First-principles data

CsCl-type AlFe by PBEsol+SOC => DOS near EF (about ±0.2 eV) 1.108 states/eV per atom, maximum spin magnetic moment on a single atom 0.737 μB, maximum absolute m_orb over all atomic sites 0.041 μB [measured: ordered moment 0 μB (for Fe)]